HSE06@PBE predicts that Al<sub>6</sub>SbAs<sub>5</sub> (No. 157) has a calculated E<sub>g</sub>^dir of 2.049 eV.

GGA-PBEsol predicts that ordered Na<sub>2</sub>MgSe<sub>0.5</sub>S<sub>1.5</sub> (No. 42) has a bulk modulus of 27 GPa.

PW91 gives the (100) facet of sodium bismuth disulfide (No. 43) (film thickness 9.9 Å) a calculated energy band gap of 0.95 eV. Measurements on NaBiS2 (alloy, Fm-3m) find a band gap of 1.4 eV (nanostructure, optical absorption).

BLYP gives ordered TiSi<sub>0.5</sub>Ge<sub>0.5</sub> (No. 47) a density of electronic states g(E) within roughly 0.4 eV on either side of the Fermi level of 0.614 states/eV per atom.